| Formula | Symmetry | System | Functional | Remark | Result | measured |
|---|---|---|---|---|---|---|
| GdTaO4 | P2/c | +4.5% biaxial strain in the (100) plane | SevenNet-l3i5 (machine-learned potential) | - | energy relative to the unstrained cell 30.76 meV/atom; mean in-plane stress, positive in tension 7.104 GPa | - |
| cubic O₃PbV | Pm3̄m | ferromagnetic (110) sheets with alternating magnetization | GGA-PBE | - | volume 11.9 Å³/atom | O3PbV (P4mm): volume 13.45 Å³/atom (90 K, diffraction) |
| wurtzite SZn | - | - | GGA-PBEsol | - | volume 19.3 Å³/atom | volume 19.81 Å³/atom (diffraction) |
| LaS₈ScTa₂ | Cm | - | HSE | - | calculated band gap 1.49 eV | - |
| MoReTe₄ | Cm | - | rev-vdW-DF2 | - | density of states within about 0.2 eV of the Fermi level 0.413 states/eV per atom | - |
| Pd3Ni3GeSi2 | P-6 | - | GGA-PBEsol | - | lattice constant a 6.155 Å; lattice constant c 3.469 Å; density 9.107 g/cm³; mean distance to the nearest neighbour 2.371 Å | - |
| NbO₆ScSr₂ | P4/mmm | - | GGA-PBE | - | energy of formation -3.09 eV/atom | - |
| AgCl₂Li | R3̄m | uniaxially strained by +1.6% along [11̄00] | SevenNet-l3i5 (machine-learned potential) | - | volume 20.0 Å³/atom | - |
| hexagonal Sb2Te | P-3m1 | +1% biaxial strain in the (0001) plane | PBE+D3(BJ) | - | energy relative to the unstrained cell 1.417 meV/atom; mean in-plane stress, positive in tension 0.768 GPa | - |
| C₄MoZr₃ | C2/m | - | GGA-PBE | - | volume 12.3 Å³/atom | - |
| ordered Hf₀.₇₅Zr₀.₂₅N | Cmmm | uniaxially strained by +0.5% along [001] | GGA-PBE | - | lattice constant a 6.423 Å; lattice constant b 9.099 Å; lattice constant c 3.233 Å; density 12.00 g/cm³; mean distance to the nearest neighbour 2.259 Å; shortest distance from Zr to its first shell of neighbours 2.308 Å | - |
| Pt₃S₂Se₆Ta | Pm | -2% isotropic strain within the (010) plane | PBE+D3(BJ) | - | lattice constant a 8.064 Å; lattice constant b 3.648 Å; lattice constant c 8.095 Å; density 9.179 g/cm³; mean distance to the nearest neighbour 2.455 Å; shortest distance from Se to its first shell of neighbours 2.473 Å | - |
| AuIn₂Sb₃ | Cm | Cm-ordered | GGA-PBEsol | - | density of states within about 0.4 eV of the Fermi level 0.472 states/eV per atom; energy relative to the Imm2 order -3.601 meV/atom | - |
| PtZnSeTe | P4/mmm | -1.2% uniaxial strain along [110] | PET-MAD-S 1.6 (machine-learned potential) | - | volume 20.4 Å³/atom | - |
| monoclinic O₂Zr | P2₁/c | -1.5% isotropic strain within the (010) plane | GGA-PBE | - | longest distance from O to its first shell of neighbours 2.275 Å; strain normal to the (010) plane 1.218 % | - |
| C₂N₃Nb₃Ta₂ | Amm2 | - | PET-MAD-S 1.6 (machine-learned potential) | - | lowest optical phonon at the zone centre (negative if imaginary) 77.18 cm⁻¹ | - |
| monoclinic Cl₆K₂Sn | - | +0.8% isotropic strain within the (010) plane | GGA-PBEsol | - | volume 28.2 Å³/atom | unstrained Cl6K2Sn (P4/mnc): volume 27.61 Å³/atom (diffraction) |
| ordered PbSe₀.₅Te₀.₅ | Pmc2₁ | +3% isotropic strain within the (100) plane | WC | - | calculated band gap 0.35 eV | unstrained PbSe0.5Te0.5 (alloy, Fm-3m): band gap 0.3 eV (300 K, optical gap) |
| ordered Ga₀.₅Al₀.₅N | P3m1 | - | r²SCAN | - | volume 10.9 Å³/atom | - |
| O₄TaTi | Pmn2₁ | -1% isotropic strain within the (100) plane | GGA-PBE | - | density of states within about 0.4 eV of the Fermi level 0.476 states/eV per atom; spin polarisation near the Fermi level 38.65 %; largest spin moment on one atom 0.439 μB; energy relative to the unstrained cell 2.578 meV/atom; mean in-plane stress, positive in tension -3.382 GPa | - |
| Ba₂O₆RuTa | P4/mmm | - | MACE-MPA-0 (machine-learned potential) | - | lowest optical phonon at the zone centre (negative if imaginary) 87.08 cm⁻¹ | - |
| AlIn₂N₄Y | P1 | - | r²SCAN | - | energy of formation -0.85 eV/atom | - |
| SiO2 | C2 | - | GGA-PBE | - | shortest distance from Si to its first shell of neighbours 1.616 Å; longest distance from Si to its first shell of neighbours 1.651 Å | - |
| ordered LiTa₀.₅Nb₀.₅O₃ | R3 | +2% isotropic strain within the (0001) plane | GGA-PBE | - | energy relative to the unstrained cell 5.130 meV/atom; mean in-plane stress, positive in tension 3.980 GPa | - |
| O₃PbTi | Pm3̄m | under 5 GPa pressure | GGA-PBEsol | - | bulk modulus 213 GPa | O3PbTi (P4mm) at ambient pressure: bulk modulus 81.56 GPa |
| OSSn₂ | - | ultrathin sheet, in-plane strain: +2%, biaxial | SCAN | doubtful | electron affinity 3.50 eV | - |
| In2O3 | C2/m | - | CHGNet 0.3.0 (machine-learned potential) | - | volume 13.8 Å³/atom | In2O3 (R-3c): volume 12.61 Å³/atom (diffraction) |
| CSeSn₂Te₅ | P3m1 | - | r²SCAN | - | calculated band gap 0.00 eV | - |
| Si₄TaTi | Amm2 | - | GGA-PBEsol | - | density 6.594 g/cm³; mean distance to the nearest neighbour 2.506 Å; lattice constant a 3.577 Å; lattice constant b 3.533 Å; lattice constant c 13.60 Å; mean distance from the Ta site to its 10 nearest neighbours 2.700 Å | - |
| AgAl₃ | Pm3̄m | - | PET-MAD-S 1.6 (machine-learned potential) | - | longitudinal speed of sound in a polycrystal 5.420 km/s; transverse speed of sound in a polycrystal 2.714 km/s; elastic Debye temperature 358.9 K | - |
| HgPbTe₂ | R3̄m | - | GGA-PBE | - | density of states within about 0.2 eV of the Fermi level 0.352 states/eV per atom; mean Fermi velocity 6.149 10⁵ m/s | - |
| Ba₄NbScSe₈ | C2/m | - | GGA-PBE | - | mean distance from the Ba site to its first shell of neighbours 3.478 Å | - |